## ordered In0.375Ga0.25Al0.375N in P3m1
PET-MAD-S 1.6 (machine-learned potential) results
volume: 12.5 Å³ per atom

## WC-type NbN, uniaxial strain ε = +1% along [1-100]
PET-MAD-S 1.6 (machine-learned potential) results
volume: 11.0 Å³ per atom
expt.: unstrained NbN (P-6m2): volume 10.44 Å³/atom (diffraction)

## ordered W0.5Mo0.5O3 in P4cc, (110) in-plane biaxial strain of +1%
PET-OMat-S (machine-learned potential) results
volume: 14.5 Å³ per atom

## Nb3RuCN2 in I4mm, at a pressure of 2 GPa
DFT-PBEsol results
volume: 11.5 Å³ per atom

## defect chalcopyrite HgGa2S4 in I-4
CHGNet 0.3.0 (machine-learned potential) results
volume: 23.9 Å³ per atom
expt.: volume 22.21 Å³/atom (diffraction)

## Hf2ZrNbO8 in Amm2
DFT-PBEsol results
volume: 10.8 Å³ per atom

## Ti2NCl in P-6m2
DFT-PBE results
volume: 12.5 Å³ per atom

## filled skutterudite TbFe4P12
DFT-PBE results
volume: 13.9 Å³ per atom